1. InBi2SbS6, sheet: PBEsol hole mass (harmonic mean over directions) 0.965 m_e
2. NbRu2Co (space group P4/mmm): MACE-MPA-0 (machine-learned potential) lowest optical phonon at the zone centre (negative if imaginary) 88.32 cm⁻¹
3. cubic chromium nitride, -3% [111] uniaxial strain: SevenNet-0 (machine-learned potential) (remark: not the ground state) volume 9 Å³/atom; vs experiment: unstrained CrN (Fm-3m): volume = 8.92 Å³/atom (diffraction)
4. Nd2CuO4-type PdLa2O4, at 8 GPa: r2SCAN (remark: doubtful) density of states within about 0.2 eV of the Fermi level 0.251 states/eV per atom
5. ordered Ti0.5Zr0.5N (space group #123): r2SCAN lowest optical phonon at the zone centre (negative if imaginary) 224.2 cm⁻¹
6. Lu3GaO6 (lutetium gallium oxide) (space group #146), at the lattice parameters of In3GaO6: PBEsol calculated band gap 3.7 eV
7. rutile-type silica: HSE06 calculated smallest direct gap 7.303 eV; vs experiment: optical gap = 8.75 eV (single crystal, 290 K, optical absorption threshold)
8. Pd3NiTe4 (space group R3m): LDA density of states within about 0.2 eV of the Fermi level 0.538 states/eV per atom
9. pyrite-type CdSe2, +2% (001) biaxial strain: PBEsol mean electron effective mass 0.39 m_e
10. Rb2Li2TeSe3 (space group P3m1), at 0.5 GPa: GLLB-SC calculated smallest direct gap 1.784 eV
11. SnHfSSe3 (space group #156), +1.5% (0001) biaxial strain: HSE06@PBE calculated band gap 1.2 eV
12. WSnS2Se2 (space group #10), at 1 GPa: rev-vdW-DF2 volume 22 Å³/atom
13. Ga3TeSeS, sheet, +3% equibiaxial in-plane strain: PBE0@PBE electron affinity 3.8 eV
14. Ag5Pb2O6 (space group P-31m), -2.4% uniaxial strain along [0001]: PET-OMat-S (machine-learned potential) volume 16 Å³/atom; vs experiment: unstrained Ag5Pb2O6 (P-31m): volume = 15.13 Å³/atom (diffraction)
15. MoSeTe (space group #187), -2% (0001) biaxial strain: B3LYP calculated band gap 1.3 eV
16. Na2IrO3 (space group C2/m), +2.4% uniaxial strain along [010], other dimensions held: SevenNet-0 (machine-learned potential) energy relative to the unstrained cell 3.182 meV/atom, uniaxial stress, positive in tension 3.547 GPa
17. NaScZn4N4 (sodium scandium zinc nitride) (space group #10): PBEsol volume 11 Å³/atom
18. pyrochlore cadmium pyrotantalate, (001) biaxial strain, ε∥ = +3%, ε⊥ = 0: PBEsol mean distance to the nearest neighbour 2.075 Å, shortest distance from O to its first shell of neighbours 1.986 Å, longest distance from O to its first shell of neighbours 2.296 Å
19. Li2MoF6 (lithium hexafluoromolybdate(IV)) (space group #136): PET-OMat-S+D3(BJ) (machine-learned potential) volume 11 Å³/atom; vs experiment: volume = 11.21 Å³/atom (diffraction)
20. TlBi2 (space group P6/mmm): PBE resistivity times mean free path, ρλ (mean over directions) 10.98 10⁻¹⁶ Ω m², resistivity times mean free path, ρλ (in the basal plane) 12.75 10⁻¹⁶ Ω m², resistivity times mean free path, ρλ (along c) 8.594 10⁻¹⁶ Ω m², Poisson's ratio (Hill average) 0.355, longitudinal speed of sound in a polycrystal 2.332 km/s, transverse speed of sound in a polycrystal 1.107 km/s
21. MoSnS2Se2 (space group #156), +0.75% (0001) biaxial strain: r2SCAN+rVV10 volume 22 Å³/atom
22. SrCaAl4Si4 (space group P2/m), -1% biaxial strain in the (001) plane: RPBE volume 22 Å³/atom
23. TiSiO4 (titanium orthosilicate) (space group #109), +0.75% (100) biaxial strain: rigid-ion Morse (force field) energy relative to the unstrained cell 1.831 meV/atom, mean in-plane stress, positive in tension 4.096 GPa
24. intermetallic FeGaSn (space group #64): PBE formation energy 0.1 eV/atom
25. Na2TaNbO6 (sodium tantalum niobium oxide) (space group #148), uniaxial [0001] strain of -3%, laterally clamped: PBE energy relative to the unstrained cell 9.482 meV/atom, uniaxial stress, positive in tension -7.768 GPa
26. body-centered cubic niobium: rev-vdW-DF2 volume 18 Å³/atom; vs experiment: volume = 18.07 Å³/atom (diffraction)
27. Pb6ZnSe7 (lead zinc selenide) (space group #166), +1.2% [0001] uniaxial strain: PET-OMAD-S (machine-learned potential) energy relative to the unstrained cell 0.466 meV/atom, uniaxial stress, positive in tension 0.488 GPa
28. CdZn5O6 (cadmium zinc oxide) (space group #156), -1.5% (0001) biaxial strain: PET-OMat-S (machine-learned potential) energy relative to the unstrained cell 3.575 meV/atom, mean in-plane stress, positive in tension -2.904 GPa
29. YLuTa2O8 (yttrium lutetium tantalum oxide) (space group #3), (010) biaxial strain, ε∥ = +2.4%, ε⊥ = 0: PBEsol calculated band gap 4.0 eV
30. La2ScAl3O9 (space group Cmmm): SevenNet-0 (machine-learned potential) (remark: without LO-TO splitting) highest zone-center phonon frequency 804 cm-1
31. Y2Sc2InN5 (yttrium scandium indium nitride) (space group #107), +1% (001) biaxial strain: MACE-MPA-0 (machine-learned potential) energy relative to the unstrained cell 2.716 meV/atom, mean in-plane stress, positive in tension 3.225 GPa
32. ordered Mg0.5Cd0.5Se (space group #166): PBEsol shear modulus (Hill average) 36.51 GPa, Young's modulus (Hill average) 92.95 GPa, elastic constant C11 118.0 GPa, elastic constant C12 41.47 GPa, elastic constant C13 45.38 GPa